[DFT (PBEsol)] Cu4In3Sn in Pmm2, no. 25, +2% uniaxial strain along [100]: volume = 17.8 Å³/atom
[DFT (PBE)] V2TaNbO8 in C2/m, -3% uniaxial strain along [100]: volume = 11.1 Å³/atom
[PBE+D3(BJ)] cubic SrF2 in Fm-3m, +1.6% biaxial strain in the (110) plane: volume = 16.5 Å³/atom; vs measured: unstrained SrF2 (Fm-3m): volume 16.26 Å³/atom (diffraction)
[DFT (PBEsol)] RuCo2Si6 in Immm, no. 71: volume = 13.2 Å³/atom
[PET-MAD-S 1.6+D3(BJ) (machine-learned potential)] silver monoiodide in P63mc, no. 186, started as P63mc: volume = 32.1 Å³/atom; vs measured: AgI (P6mm): volume 34.45 Å³/atom (diffraction)
[PET-OMAD-S+D3(BJ) (machine-learned potential)] In2AlAs3 in I-4m2, no. 119: volume = 25.5 Å³/atom
[MACE-MPA-0 (machine-learned potential)] Sr2TiNbO6 in P4/mmm, -1.5% biaxial strain in the (001) plane: volume = 12.7 Å³/atom
[PET-OMat-S+D3(BJ) (machine-learned potential)] In3GaP3As in Pmm2, +2.4% biaxial strain in the (001) plane: volume = 25.3 Å³/atom
[MACE-MPA-0 (machine-learned potential)] Mg2SnGeO6 in R3, no. 146: volume = 10.9 Å³/atom
[DFT (PBEsol)] ordered Sc0.6Al0.4N in R-3m, no. 166: volume = 10.0 Å³/atom
[BKS (force field)] orthorhombic tridymite (SiO2) in C2221, +1.6% uniaxial strain along [100]: volume = 15.1 Å³/atom; vs measured: unstrained SiO2 (C2221): volume 15.08 Å³/atom (diffraction)
[PET-OMat-S+D3(BJ) (machine-learned potential)] Sc2In2GaN5 in R3m, no. 160, +1.5% biaxial strain in the (0001) plane: volume = 11.7 Å³/atom